Computed values

Task: estimate the PBE result for PbBaZr2O6 (P4/mmm) (-1% uniaxial strain along [100]).
Answer: volume 14.9 Å³/atom

Q: What does r2SCAN give for a sheet of Ge2BiSb3Te8 (both in-plane lattice constants changed by +2.25%) (remark: doubtful)?
A: The ionization potential is 4.82 eV.

Task: estimate the rev-vdW-DF2 result for tetragonal TiPdGe (P4/nmm).
Answer: formation energy -0.42 eV/atom

Q: What does LDA give for tetragonal LiCuPbN2 (P-4m2) (at p = 12 GPa)?
A: The volume is 11.5 Å³/atom.

Q: What does PBE give for cubic Re12Co12Al5 (I-43m)?
A: The largest spin moment on one atom is 0.740 μB.

Q: What does RPBE give for orthorhombic BaZrNi8Sn2 (Cmmm) ([100] axis strained uniaxially by -2.25%)?
A: The density of states within about 0.4 eV of the Fermi level is 0.953 states/eV per atom.

Task: estimate the PBE result for RuPtGeSi (P21) (-0.75% biaxial strain in the (010) plane).
Answer: energy relative to the unstrained cell 1.204 meV/atom and mean in-plane stress, positive in tension -1.732 GPa

Q: What does PET-OMat-S (machine-learned potential) give for a sheet of CdTiCl6 (remark: without LO-TO splitting)?
A: The highest zone-center phonon is 349 cm-1.

Task: estimate the PBE+rVV10L result for a sheet of Bi2Te2Se (both in-plane lattice constants changed by +0.75%).
Answer: electron effective mass 0.09 m_e

Q: What does PBE+D3(BJ) give for a sheet of Sb2OTe2 (both in-plane lattice constants changed by +0.75%)?
A: The ionization potential is 4.67 eV.

Q: What does PBEsol give for monoclinic Ge2Si (C2/m)?
A: The theoretical smallest direct gap is 0.985 eV.

Task: estimate the rev-vdW-DF2 result for monoclinic ordered SnS0.125Se0.875 (Cm) (remark: doubtful).
Answer: hole mass (harmonic mean over directions) 0.378 m_e

Q: What does PBE give for orthorhombic MnFe2CoNi8 (Pmm2) (+1.6% (010) biaxial strain)?
A: The magnetic moment is 1.31 μB/atom.

Task: estimate the r2SCAN result for orthorhombic TiV (Pmmn) (remark: doubtful: it includes the strain energy of another functional's geometry).
Answer: formation energy 0.16 eV/atom

Task: estimate the PET-OMat-S (machine-learned potential) result for orthorhombic Sc2InYN4 (Cmmm).
Answer: shear modulus (Hill average) 107.9 GPa and Young's modulus (Hill average) 266.4 GPa

Task: estimate the PBEsol result for trigonal Ga3PAs2 (P3m1).
Answer: shear modulus (Hill average) 46.24 GPa, Young's modulus (Hill average) 114.8 GPa, elastic constant C11 143.4 GPa, elastic constant C12 43.23 GPa and elastic constant C13 34.73 GPa

In the lab, ZrN (Fm-3m) shows a shear modulus of 159 GPa (NaCl type), a Young's modulus of 510 GPa (fcc), a C11 of 471 GPa (295 K, neutron scattering) and a C12 of 88 GPa (rock salt).
Task: estimate the LDA result for rock-salt ZrN (Fm-3m).
Answer: density of states within about 0.2 eV of the Fermi level 0.322 states/eV per atom, mean Fermi velocity 10.45 10⁵ m/s, shear modulus (Hill average) 166.9 GPa, Young's modulus (Hill average) 418.9 GPa, elastic constant C11 622.4 GPa and elastic constant C12 115.3 GPa

Q: What does revPBE give for trigonal TlVCSn (P3m1) (remark: doubtful: it includes the strain energy of another functional's geometry)?
A: The formation energy is 0.99 eV/atom.

Task: estimate the HSE06 result for a sheet of ordered W0.5Mo0.5O3 (uniaxial Δa/a0 = +1%, with a the shortest lattice vector) (remark: doubtful).
Answer: ionization potential 9.20 eV

Task: estimate the LDA result for laurite (RuS2).
Answer: shear modulus (Hill average) 137.5 GPa, Young's modulus (Hill average) 336.9 GPa, elastic constant C11 464.2 GPa, elastic constant C12 74.48 GPa and elastic constant C44 108.5 GPa

Q: What does PBE+D3(BJ) give for InAuBr2 (P3m1) (on the lattice of AgAuBr2)?
A: The theoretical smallest direct gap is 0.542 eV.

Q: What does BLYP give for rhombohedral LiAlC2O6 (R-3) (remark: doubtful)?
A: The hole mass (harmonic mean over directions) is 3.986 m_e.

Task: estimate the MACE-MPA-0 (machine-learned potential) result for hexagonal Sc2GaAlO6 (P-6m2).
Answer: formation energy -3.13 eV/atom

Q: What does PBEsol give for tetragonal ordered Ge2.5Si0.5N4 (I-4) (+0.5% (001) biaxial strain)?
A: The theoretical smallest direct gap is 2.108 eV.

Task: estimate the PBE result for CoPd3Ni2 (Amm2) (+2% biaxial strain in the (001) plane).
Answer: theoretical band gap 0.00 eV

Task: estimate the SevenNet-0 (machine-learned potential) result for orthorhombic PSbO4 (Cmmm).
Answer: volume 11.1 Å³/atom

Task: estimate the PBEsol result for orthorhombic TiNbAl2 (Pmmm) (at p = 3 GPa).
Answer: lattice constant a 2.800 Å, lattice constant b 4.037 Å, lattice constant c 5.564 Å, density 5.143 g/cm³, mean distance to the nearest neighbour 2.765 Å and mean distance from the Nb site to its 12 nearest neighbours 2.818 Å

Measurements on CoFe (CuZn type, Pm-3m) find a saturation moment per atom of 2.35 μB (0 K, ordered state).
Q: What does r2SCAN give for CoFe (C2/m)?
A: The magnetic moment is 2.34 μB/atom.

Task: estimate the PBE result for a sheet of LaOBiS2 (both in-plane lattice constants changed by +2%).
Answer: mean distance to the nearest neighbour 2.540 Å, height between the outermost atoms 10.86 Å, shortest distance from S to its first shell of neighbours 2.489 Å and longest distance from S to its first shell of neighbours 2.927 Å

Task: estimate the SevenNet-0 (machine-learned potential) result for orthorhombic Co2PtMn (Pmmm) (remark: not the ground state; doubtful: it relaxed to a cell whose proportions differ from the given one's by over 8%).
Answer: volume 12.0 Å³/atom

Task: estimate the GFN1-xTB (tight binding) result for body-centered tetragonal Sn (I4/mmm) (-3.6% axial strain along [100] at fixed cross-section).
Answer: energy relative to the unstrained cell 10.32 meV/atom and uniaxial stress, positive in tension -4.881 GPa

Q: What does PBE give for trigonal ordered Si0.5Sn0.5 (P-3m1)?
A: The density is 4.429 g/cm³, the mean distance to the nearest neighbour is 2.566 Å, the lattice constant a is 4.203 Å, the lattice constant c is 7.194 Å and the mean distance from the Sn site to its 4 nearest neighbours is 2.724 Å.